Calculated properties

cobalt silicide Co3Si (Pm-3m, cubic), +1.5% (111) biaxial strain, out-of-plane dimension fixed; HSE; net magnetization 1.27 μB per atom
TaAu6Al (P4/mmm); PET-OMat-S (machine-learned potential) (remark: without LO-TO splitting); highest phonon wavenumber at q = 0 (without LO–TO splitting) 215 cm⁻¹
TiPt2Ni intermetallic (I4/mmm, tetragonal); rev-vdW-DF2; near-Fermi-level density of states (DOS, window half-width ≈ 0.2 eV) 0.686 states/eV per atom; average Fermi velocity 3.021 10⁵ m/s
Na2MgHgF6 (R3); AK13 (remark: doubtful); directionally averaged hole effective mass (harmonic mean) 5.935 m_e
yttrium molybdenum nitride YMoN3 (Ama2, orthorhombic); PET-MAD-S 1.6 (machine-learned potential); V/N 14.7 Å^3/atom
Pb5GeTe6 (C2/m, monoclinic); GFN1-xTB (tight binding); shear modulus (VRH average) 47.17 GPa; E_VRH 121.2 GPa; Poisson's ratio from the Hill-averaged bulk and shear moduli 0.285; longitudinal sound velocity v_l (polycrystalline) 4.165 km/s; polycrystalline shear wave velocity 2.284 km/s; elastic-constant Debye temperature T_D 247.7 K
SiGe (R-3m, rhombohedral), +0.75% (0001) biaxial strain; WC; V/N 21.7 Å^3/atom
corundum-type vanadium sesquioxide, +2.4% axial strain in the [0001] direction; r²SCAN (remark: doubtful: two programs disagree under PBEsol); spin polarisation near the Fermi level 100 %
lead cadmium selenide Pb3CdSe4 (C2/m, monoclinic), -0.75% (010) biaxial strain; r²SCAN (remark: without LO-TO splitting); highest phonon wavenumber at q = 0 (without LO–TO splitting) 154 cm⁻¹
NiAuSn intermetallic (I4/mmm, tetragonal), -1.5% axial strain in the [100] direction; PBEsol+DMFT; largest lasting magnetic moment of any d shell in the paramagnetic regime 0.125 μ_B; largest instantaneous d-shell moment m_inst 0.970 μ_B; quasiparticle mass renormalization 1.373
Ga2GeSe (I-42d); HSE; C44 43.89 GPa; highest zone-center phonon frequency of the computed cell 297.5 cm⁻¹; Poisson's ratio from the Hill-averaged bulk and shear moduli 0.248; longitudinal sound velocity v_l (polycrystalline) 4.574 km/s; polycrystalline shear wave velocity 2.649 km/s; elastic-constant Debye temperature T_D 303.3 K
Zr4CoCu intermetallic (Cmmm, orthorhombic); GGA-PBEsol; near-Fermi-level density of states (DOS, window half-width ≈ 0.2 eV) 0.729 states/eV per atom
barium strontium tantalum oxide Ba3SrTa2O9 (P-3m1, trigonal); OFR2; V/N 15.4 Å^3/atom; vs experimental value: Ba3SrTa2O9 (P63/mmc): volume = 16.34 Å³/atom (diffraction)
silver mercury tin selenide Ag2HgSnSe4 (I-42m, tetragonal); SevenNet-l3i5 (machine-learned potential) (remark: without LO-TO splitting); highest phonon wavenumber at q = 0 (without LO–TO splitting) 202 cm⁻¹
Fe7Pt intermetallic (Im-3m, cubic); r²SCAN; calculated density 9.861 g/cm³; mean nearest-neighbor separation 2.521 Å; a-axis lattice constant 5.822 Å; avg. NN distance at the Pt site (8 neighbors) 2.521 Å
Ge3S2Se4 (P-3m1); r2SCAN+D3(BJ); lowest q = 0 optical phonon frequency ν_opt (minus sign if imaginary) 20.18 cm⁻¹
chromium iron iridium nitride CrFe5Ir2N2 (I4/mmm, tetragonal); GGA-PBEsol (remark: doubtful: the cell and its end members may not have kept one structure); excess enthalpy over a mechanical mixture of Pm-3m Cr3IrN and Pm-3m Fe3IrN -18.30 meV per atom
Ca2Pt3Zn (R-3m); revTPSS; near-Fermi-level density of states (DOS, window half-width ≈ 0.4 eV) 0.367 states/eV per atom
indium gallium arsenide In3Ga4As7 (R3m, rhombohedral); vdW-DF-C09 (remark: doubtful: it includes the strain energy of another functional's geometry); formation enthalpy -0.23 eV/atom
molybdenum aluminum boride Mo8Al3B (P422, tetragonal); HSE; V/N 14.3 Å^3/atom
lanthanum ruthenium boride LaRu2B2 (Fddd, orthorhombic); r²SCAN; near-Fermi-level density of states (DOS, window half-width ≈ 0.2 eV) 0.402 states/eV per atom
Li2AgIn (F-43m); AM05; V/N 17.3 Å^3/atom; vs experimental value: volume = 17.74 Å³/atom (diffraction)
RbCsMgBr3Cl (Imm2); r²SCAN; highest zone-center phonon frequency of the computed cell 228.3 cm⁻¹; excess enthalpy over a mechanical mixture of I4mm RbCsMgCl4 and I4mm RbCsMgBr4 -7.705 meV per atom
barium gold tin germanide BaAuSn2Ge (I4mm, tetragonal); HSE; calculated electronic band gap 0.00 eV